Calculated properties

compound, space group, system, method, volume [Å³ per atom], measured
Cd3ZnO4, #6, -, optB88-vdW, 15.6, -
h-BN, P63/mmc, +1.5% uniaxial strain along [1-100], rVV10, 9.2, unstrained BN (P63/mmc): volume 9.04 Å³/atom (diffraction)
Ti6Al3C2N, #8, -, r²SCAN, 13.6, -
SnSi7, #6, -, GFN1-xTB (tight binding), 23.0, -
Ga7P2Bi2Sb3, #160, -, r2SCAN+D3(BJ)-ATM, 26.8, -
Mg2Hg3OTe4, R3m, -, PBEsol, 30.4, -
Al5Zn, #187, -, LDA, 15.4, -
K2MgSiTe4, #82, -, PBE0+SOC, 37.2, -
In3AlSb4, #6, -, r²SCAN, 33.6, -
Sc2MoB6, #191, -, PBEsol, 9.1, -
Zn4AsPN6, #8, -, PBEsol, 10.9, -
zinc-blende CdTe, #216, uniaxially strained by +1% along [001], MS2, 34.3, unstrained CdTe (F-43m): volume 34.01 Å³/atom (diffraction)
PbHg4SeTe4, #160, -, PBEsol, 35.2, -
Hg2SnPbAs4, I-42m, -, HSE12s, 29.1, -
In2Ga2Sb3As, #156, biaxially strained by +1.5% in the (0001) plane, HSE06, 31.2, -
Pt2ZnCu5, #139, -, SOGGA, 12.4, -
SrCa2As2, #164, -, PET-OMAD-S (machine-learned potential), 29.6, -
Hg4Se3S, Amm2, at 3 GPa, MACE-MPA-0 (machine-learned potential), 29.4, -
RbTlHfF6, #149, -, PET-MAD-S 1.6 (machine-learned potential), 21.0, -
GdVO4, #125, uniaxially strained by -2% along [110], HSE06, 12.0, unstrained GdVO4 (I41/amd): volume 13.63 Å³/atom (diffraction)
Sn2S3Te, #156, -, r2SCAN+rVV10, 25.3, -
CdZn3S4, #215, -, Stillinger-Weber (force field), 21.1, -
LaAuSO2, #4, biaxially strained by -1.2% in the (001) plane, r²SCAN, 20.1, -
Nb2As, #139, -, PBEsol, 16.8, -
MgZnS2, #160, -, PBEsol, 20.8, -
KInS, #11, -, r²SCAN, 30.5, -
La2S3, #70, -, r²SCAN, 31.9, La2S3 (Pnma): volume 25.78 Å³/atom (diffraction)
NbRh2Al3, #123, -, OFR2, 14.2, -
Zr2RuSi2, #71, uniaxially strained by +1% along [001], HSE06, 16.6, -
rutile SnO2, P42/mnm, -, PET-MAD-S 1.6 (machine-learned potential), 12.1, volume 11.92 Å³/atom (diffraction)
GaAlN2, #166, external pressure of 4 GPa, PBEsol, 8.7, -
zinc-blende BP, -, -, PBEsol, 11.6, volume 11.77 Å³/atom (diffraction)